With r²SCAN, we obtain for Eu4 H9 (I4/mmm, tetragonal) a calculated E$_g$ of 0.00 eV.
With G0W0 with spin-orbit coupling, we obtain for ordered Ga$_{0.5}$Al$_{0.5}$N (Pna2$_1$, orthorhombic) a calculated E$_g$ of 4.89 eV.
With QSGW, we obtain for Ge1 Hf1 Te4 (Cmc2$_1$, orthorhombic) a calculated E$_g$ of 1.01 eV. In experiments on it, the optical gap is 0.6 eV (assuming an indirect gap, at room temperature, from a Tauc plot of absorption).
Calculations on Cr1 Cu1 O3 S1 Sr2 (P4/nmm, tetragonal) with HSE yield a calculated E$_g$ of 3.00 eV.
With HSE, we obtain for Cl6 Li2 Te1 (P$\bar{3}$1m, trigonal) a calculated E$_g$ of 3.30 eV.
With DD-r²SCANH, we obtain for perovskite HoGaO$_3$ (remark: 4f levels left out) a calculated E$_g$ of 6.95 eV.
With HSE, we obtain for B3 In1 O6 (Ibam, orthorhombic) a calculated E$_g$ of 4.28 eV.
Calculations on Pb3 S4 Sr1 (Pm$\bar{3}$m, cubic) with HSE yield a calculated E$_g$ of 0.90 eV.